Simulation summary

PBEsol+U+V (U and V by linear response) predicts that CrVO4 (I41md) (element: Cr) has a DFT+U+V bandgap E_g (PBEsol functional) of 1.69 eV. In experiments on CrVO4 (Cmcm), the optical gap is 2.62 eV (from a Tauc plot for direct transitions, at room temperature, by optical absorption, on a pressed polycrystalline pellet).

PBEsol+U+V (U and V by linear response) gives Li4FeCr3O8 (P-4m2) (element: Cr) a DFT+U+V bandgap E_g (PBEsol functional) of 3.54 eV.

PBEsol+U+V (U and V by linear response) predicts that Rb3FeO2 (P42/mnm) (element: Fe) has a DFT+U+V bandgap E_g (PBEsol functional) of 1.38 eV.